GW (G0W0@PBE) predicts that HfSnS2Se2 (P3m1) has a calculated Eg of 1.24 eV.
Experimentally, In0.5Al0.5N (alloy, wurtzite, P63mc) has an optical gap of 2.56 eV (film, sputtered on sapphire, degenerate n-type 10^20-10^21 cm-3, Burstein-Moss shifted). HSE06@PBE gives monoclinic ordered In₀.₅Al₀.₅N (Cm, no. 8) a calculated Eg of 2.30 eV.
In the lab, unstrained AlO4P (phase not stated) shows an optical gap of 8.1 eV. PBE0@PBE gives α-AlO₄P (+1.6% equibiaxial strain in (0001), other strain components zero) a calculated Eg of 8.29 eV.
rev-vdW-DF2 gives vulcanite CuTe (Pmmn) a calculated Eg of 0.00 eV.
WC predicts that monoclinic Au₇Cu₃ (C2, no. 5) (+3% biaxial strain parallel to (100)) has a calculated Eg of 0.00 eV.
HSE06@PBE gives trigonal Cd₂MgS₃ (P3m1, no. 156) a calculated Eg of 2.54 eV.
PBE+D3 gives monoclinic AsIn₆Sb₅ (Cm, no. 8) a calculated Eg of 0.00 eV.
Experimentally, Mg0.2Zn0.8O (wurtzite, P63mc) has a band gap of 3.58 eV (film, 300 K, UV-Vis transmittance and reflectance). DFT-PBEsol gives MgZn4O5 (P3m1) a calculated Eg of 0.88 eV.
Experimentally, unstrained LaLuO3 (perovskite, Pnma) has an optical gap of 5.6 eV. HSE06@PBE predicts that LaLuO3 (P3m1) (+1.2% biaxial strain in the (0001) plane) has a calculated Eg of 5.99 eV.
DFT-PBE gives tetragonal BaGaIn₂NaP₄ (P-42m, no. 111) (-3% uniaxial strain parallel to [001]) a calculated Eg of 0.00 eV.
PBE0@PBE gives Li2TaNbO6 (Pmm2) a calculated Eg of 4.51 eV.
Experimentally, CaF2 (Fm-3m) has a band gap of 12.0 eV (approximate value). DFT-HSE06 gives cubic CaF₂ (Fm-3m, no. 225) a calculated Eg of 9.19 eV.